Computed values

Ti3SiO8 (R-3) | PBEsol | mean atomic volume: 9 Å³ per atom
ordered GaP0.5As0.5 (Pm) | LDA | lattice parameter a: 6.736 angstrom | length of lattice vector b: 3.892 angstrom | c lattice constant: 9.530 angstrom | D_calc: 4.892 g/cm3 | avg. NN distance rNN: 2.364 angstrom | β (conventional cell): 90.02 °
LaScAlN3 (P3m1), at the lattice parameters of YScAlN3 | PBE | DOS within ~0.2 eV of EF: 0.062 states/eV per atom
ordered Cd0.5Zn0.5Se (R3m), +4.5% equibiaxial strain in (0001), other strain components zero | SevenNet-l3i5 (machine-learned potential) | E(ε) − E(0): 34.45 meV/atom | average in-plane stress (σxx + σyy)/2 (tensile > 0): 4.176 GPa
NbMo3S8 (P-6m2), +1.5% axial strain in the [0001] direction | GFN1-xTB (tight binding) (remark: doubtful: it relaxed to a cell whose proportions differ from the given one's by over 8%) | mean atomic volume: 18 Å³ per atom
ordered ZrS1.5Se0.5 (P3m1) | PET-OMAD-S (machine-learned potential) (remark: doubtful: it includes the strain energy of another functional's geometry) | ΔHf: -1.5 eV per atom
ordered GaTe0.5Se0.25S0.25 (P3m1), (0001)-plane biaxial strain: -2.4% | PET-MAD-S 1.6+D3(BJ) (machine-learned potential) | frequency of the lowest Γ-point optical mode (negative values denote imaginary frequencies): 20.07 cm-1
ordered Sn0.2Ge0.8Se0.2Te0.8 (Cm) | PET-OMAD-S (machine-learned potential) | mean atomic volume: 26 Å³ per atom
PtPd2NiGe2 (P-4m2) | MACE-MPA-0 (machine-learned potential) | bulk elastic modulus: 164 GPa
BaTi2SnO6 (R32), at 6 GPa | PBEsol | mean atomic volume: 12 Å³ per atom
In2GaSbAs2 (Imm2) | PBEsol | frequency of the lowest Γ-point optical mode (negative values denote imaginary frequencies): 48.36 cm-1
ordered Si0.5Sn0.5 (P6_3/mmc) | PBEsol | bulk elastic modulus: 70 GPa
TeSe (C2), ordered C2 structure with 33% unlike-atom pairs | PBE | mean atomic volume: 34 Å³ per atom
RuCo2PtSi8 (R3m), (0001)-plane biaxial strain: -2% | PBE | mean atomic volume: 14 Å³ per atom
Co2Ni3Si10 (I4/mmm), (001)-plane biaxial strain: -4.5% | GFN1-xTB (tight binding) | mean atomic volume: 15 Å³ per atom
AlSb (F-43m) | r2SCAN | hole effective mass (harmonic mean over directions): 0.198 m₀ | temperature of fusion (T_fus): 1394 K; vs observed: hole mass = 0.4 m_e (zincblende, 300 K), melting point = 1333 K (zincblende)
Li3V6O16 (Pm) | PBE+U | theoretical gap between occupied and unoccupied bands at the sampled k-points (may overestimate the band gap, reported as 0 below 0.1 eV): 0.00 eV
Ba2SbNbO6 (Amm2) | MACE-MPA-0 (machine-learned potential) (remark: without LO-TO splitting) | ω_max(Γ): 645 cm-1
V3W (Fm-3m) | PBEsol | mean atomic volume: 14 Å³ per atom
TaNbO5 (Pmn21) | PBE | mean atomic volume: 14 Å³ per atom
ordered HgSe0.5Te0.5 (R3m), (10-10)-plane biaxial strain: +3% | PBEsol (remark: doubtful: the gap is so narrow that the bands may be crossed or inverted) | theoretical minimum vertical band gap: 0.032 eV
cubic BaZrO3 (Pm-3m), at 1.5 GPa | PBE | mean atomic volume: 15 Å³ per atom; vs observed: BaZrO3 (Pm-3m) at ambient pressure: volume = 14.73 Å³/atom (diffraction)
GaAlCO (P3m1), at 15 GPa | PBEsol | mean atomic volume: 11 Å³ per atom
Zr4CoAg (I422) | PBE | ΔHf: -0.1 eV per atom
PtPdNiSi6 (Imm2) | WC (remark: doubtful: it includes the strain energy of another functional's geometry) | ΔHf: -0.4 eV per atom
ordered Sc0.5In0.5N (R-3m) | PBE (remark: doubtful) | hole effective mass (harmonic mean over directions): 0.422 m₀
In5Ga2Sb7 (R3m) | PBEsol | ΔHf: -0.1 eV per atom
B2NP (P3m1) | PET-OMAD-S (machine-learned potential) (remark: without LO-TO splitting) | ω_max(Γ): 964 cm-1
TiHfCSi (R3m) | PBEsol | D_calc: 7.888 g/cm3 | avg. NN distance rNN: 2.297 angstrom | lattice parameter a: 3.142 angstrom | c lattice constant: 19.68 angstrom | mean bond length between the Si site and its 6 nearest neighbours: 2.753 angstrom
InAl3C3 (P-6m2), +0.75% uniaxial strain along [1-100] | PBE | mean atomic volume: 14 Å³ per atom
PbTi2SnO6 (P4/mmm), 1.5 GPa | PBEsol | lattice parameter a: 3.902 angstrom | c lattice constant: 7.802 angstrom | D_calc: 7.238 g/cm3 | avg. NN distance rNN: 2.109 angstrom
SrAl4 (I4/mmm), -1.5% biaxial strain in the (110) plane | PBEsol | mean atomic volume: 21 Å³ per atom